Calculated properties

[r²SCAN] WSi (P213), +4.5% uniaxial strain along [111]: a = 4.903 angstrom, ρ_calc = 11.97 g/cm³, average distance from each atom to its closest neighbor = 2.451 angstrom, distance from silicon to the closest atom in its first coordination shell = 2.429 angstrom, longest Si–neighbour distance in the first coordination sphere = 3.129 angstrom, strain averaged over the two transverse directions = -1.073 %
[r²SCAN] TlRuCrO6 (P312): a = 5.086 angstrom, cell parameter along the c axis = 4.705 angstrom, ρ_calc = 7.144 g/cm³, average distance from each atom to its closest neighbor = 1.960 angstrom
[HSE06+D3] C4H5N3O2 (P1), at 6 GPa: a = 3.481 angstrom, lattice parameter b = 5.330 angstrom, cell parameter along the c axis = 6.005 angstrom, ρ_calc = 1.959 g/cm³, average distance from each atom to its closest neighbor = 1.166 angstrom, distance from carbon to the closest atom in its first coordination shell = 1.074 angstrom [measured: C4H5N3O2 (P1): a = 3.898, b = 5.723, c = 6.267 Å (single crystal, 104.8 K, single-crystal X-ray diffraction, on the paper's own axes)]
[HSE] PbNiC2O6 (R-3m), at 2.5 GPa: a = 4.925 angstrom, cell parameter along the c axis = 16.21 angstrom, ρ_calc = 5.646 g/cm³, average distance from each atom to its closest neighbor = 1.510 angstrom, distance from carbon to the closest atom in its first coordination shell = 1.278 angstrom, longest C–neighbour distance in the first coordination sphere = 1.278 angstrom
[r²SCAN] TiRh4Al5 (P4/mmm), -0.75% biaxial strain in the (001) plane: a = 2.933 angstrom, cell parameter along the c axis = 15.95 angstrom, ρ_calc = 7.193 g/cm³, average distance from each atom to its closest neighbor = 2.588 angstrom, distance from aluminum to the closest atom in its first coordination shell = 2.554 angstrom, longest Al–neighbour distance in the first coordination sphere = 3.020 angstrom
[r²SCAN] Mo3Zn (Pm-3n): a = 4.928 angstrom, ρ_calc = 9.804 g/cm³, average distance from each atom to its closest neighbor = 2.537 angstrom
[r²SCAN] CaSn2Bi2 (R-3m), -1% biaxial strain in the (10-10) plane: a = 4.550 angstrom, cell parameter along the c axis = 27.14 angstrom, ρ_calc = 7.182 g/cm³, average distance from each atom to its closest neighbor = 3.079 angstrom, distance from bismuth to the closest atom in its first coordination shell = 3.032 angstrom, longest Bi–neighbour distance in the first coordination sphere = 3.277 angstrom
[GGA-PBEsol] AlB2 (P6/mmm): a = 3.001 angstrom, cell parameter along the c axis = 3.257 angstrom, ρ_calc = 3.177 g/cm³, average distance from each atom to its closest neighbor = 1.948 angstrom [measured: a = 3.005, c = 3.253 Å, density = 3.19 g/cm³ (hexagonal, X-ray)]
[r²SCAN] V2WO8 (P1), Cm order with 20% unlike pairs: a = 3.686 angstrom, lattice parameter b = 4.039 angstrom, cell parameter along the c axis = 9.708 angstrom, ρ_calc = 4.841 g/cm³, average distance from each atom to its closest neighbor = 1.739 angstrom
[HSE] MgZnHg4Se6 (Cm): a = 7.420 angstrom, lattice parameter b = 12.84 angstrom, cell parameter along the c axis = 7.421 angstrom, ρ_calc = 6.799 g/cm³, average distance from each atom to its closest neighbor = 2.564 angstrom, conventional unit-cell parameter β = 109.3 degrees
[r²SCAN] MoCo3Si4 (R3): a = 6.377 angstrom, cell parameter along the c axis = 8.017 angstrom, ρ_calc = 6.795 g/cm³, average distance from each atom to its closest neighbor = 2.311 angstrom, distance from molybdenum to the closest atom in its first coordination shell = 2.416 angstrom, longest Mo–neighbour distance in the first coordination sphere = 2.819 angstrom
[r²SCAN] Fe5Pt4Ni (P4/mmm): a = 2.701 angstrom, cell parameter along the c axis = 18.39 angstrom, ρ_calc = 13.85 g/cm³, average distance from each atom to its closest neighbor = 2.634 angstrom
[r²SCAN] YFeGa (P4/nmm), -2% biaxial strain in the (110) plane: a = 4.227 angstrom, cell parameter along the c axis = 6.125 angstrom, ρ_calc = 6.510 g/cm³, average distance from each atom to its closest neighbor = 2.544 angstrom, distance from gallium to the closest atom in its first coordination shell = 2.413 angstrom, longest Ga–neighbour distance in the first coordination sphere = 2.413 angstrom
[r²SCAN] L12 Au3Cu, +2% biaxial strain in the (111) plane: a = 4.034 angstrom, ρ_calc = 16.58 g/cm³, average distance from each atom to its closest neighbor = 2.809 angstrom, distance from copper to the closest atom in its first coordination shell = 2.809 angstrom, longest Cu–neighbour distance in the first coordination sphere = 2.895 angstrom, out-of-plane strain ε_⊥ for the (111) orientation = -2.552 % [measured: unstrained Au3Cu (cP4, Pm-3m): a = 3.985 Å]
[HSE] K2SnSeTe (P21/m), +1.5% uniaxial strain along [010]: a = 9.246 angstrom, lattice parameter b = 4.552 angstrom, cell parameter along the c axis = 9.805 angstrom, ρ_calc = 3.330 g/cm³, average distance from each atom to its closest neighbor = 2.950 angstrom, distance from selenium to the closest atom in its first coordination shell = 2.579 angstrom
[r²SCAN+D3(BJ)] C3H6N10O3 (P1), at 2 GPa (remark: doubtful): a = 3.867 angstrom, longest O–neighbour distance in the first coordination sphere = 1.267 angstrom [measured: C3H6N10O3 (P1): a = 3.994, b = 6.999, c = 7.979 Å (single crystal, 296 K, single-crystal XRD, on the paper's own axes)]